Simulation summary

Formula; Space group; Functional; Remark; Result; experimental value
Cd2AsI; Pna21; hybrid DFT (HSE06); -; computed E_g^dir 1.52 eV; -
RbK₂Ag₃P₂; R-3m, No. 166; hybrid DFT (HSE06); -; computed E_g^dir 1.70 eV; -
BeCdSn2P4; I-4; hybrid DFT (HSE06); -; computed E_g^dir 1.59 eV; -
Ca₃MoO₆; P2₁/c, No. 14; hybrid DFT (HSE06); -; "computed E_g^dir 4.00 eV; computed electronic band gap E_g with SOC included 3.80 eV"; -
Zn₃PBr₃; Pm, No. 6; HSEsol; -; "computed E_g^dir 2.61 eV; computed electronic band gap E_g with SOC included 2.61 eV; theoretical density 4.29 g/cc; signed distance to the hull of all other phases (positive above) -10 meV/atom"; -
In10SnS14; Pm; hybrid DFT (HSE06); -; computed E_g^dir 1.85 eV; -
MgHgSn2P4; I-4; hybrid DFT (HSE06); -; computed E_g^dir 1.35 eV; -
Ca2PbSiN4; I-42m; hybrid DFT (HSE06); -; computed E_g^dir 1.66 eV; -
NaPdF₃; P-1, No. 2; hybrid DFT (HSE06); -; "computed E_g^dir 2.68 eV; theoretical density 4.30 g/cc; signed distance to the hull of all other phases (positive above) -6 meV/atom"; -
KSi₂O₃N; P6₃22, No. 182; hybrid DFT (HSE06); -; computed E_g^dir 5.68 eV; -
Cd₂Ge₂AsP₃; C2, No. 5; hybrid DFT (HSE06); -; computed E_g^dir 1.42 eV; -
chalcopyrite CdGeP₂; I-42d, No. 122; HSE06+D3; -; "computed E_g^dir 1.95 eV; computed electronic band gap E_g with SOC included 1.94 eV; theoretical density 4.74 g/cc; signed distance to the hull of all other phases (positive above) -30 meV/atom"; band gap = 1.72 eV, band gap = 1.8 eV (0 K), density = 4.48 g/cm³ (chalcopyrite)
HfV₂O₆; Pbcn, No. 60; hybrid DFT (HSE06); -; "computed E_g^dir 2.20 eV; theoretical density 6.84 g/cc; signed distance to the hull of all other phases (positive above) 30 meV/atom"; -
Ba2CrO5; C2/m; r²SCAN0; -; "computed E_g^dir 3.60 eV; theoretical density 4.68 g/cc; signed distance to the hull of all other phases (positive above) 85 meV/atom"; -
Cu₂Al₂Te₃Se; C2, No. 5; hybrid DFT (HSE06); -; computed E_g^dir 2.04 eV; -
Dy2MgS4; Fd-3m; hybrid DFT (HSE06); 4f levels left out; computed E_g^dir 2.70 eV; -
ZrSi₂O₆; C2/c, No. 15; hybrid DFT (HSE06); -; "computed E_g^dir 6.88 eV; computed electronic band gap E_g with SOC included 6.79 eV"; -
MnSn2O6; Pbcn; hybrid DFT (HSE06); -; "computed E_g^dir 3.16 eV; computed electronic band gap E_g with SOC included 3.15 eV"; -
AlTa₂O₆; P4₂/mnm, No. 136; r²SCANh; -; "computed E_g^dir 1.49 eV; theoretical density 8.42 g/cc; signed distance to the hull of all other phases (positive above) 33 meV/atom"; -
ZnBeO₂; Pna2₁, No. 33; r²SCANh; -; "computed E_g^dir 4.52 eV; theoretical density 4.94 g/cc; signed distance to the hull of all other phases (positive above) 28 meV/atom"; -
Ca₃Ga₄O₉; Cmm2, No. 35; r²SCAN0; -; "computed E_g^dir 5.63 eV; theoretical density 4.29 g/cc; signed distance to the hull of all other phases (positive above) -3 meV/atom"; -
SnGeO₄; I4₁md, No. 109; hybrid DFT (HSE06); -; "computed E_g^dir 3.06 eV; computed electronic band gap E_g with SOC included 3.06 eV"; -
ZnInGaTe4; I-4; hybrid DFT (HSE06); -; "computed E_g^dir 1.79 eV; computed electronic band gap E_g with SOC included 1.48 eV"; -
MgBe₂Te₃; Imm2, No. 44; r²SCAN+rVV10; -; computed E_g^dir 2.49 eV; -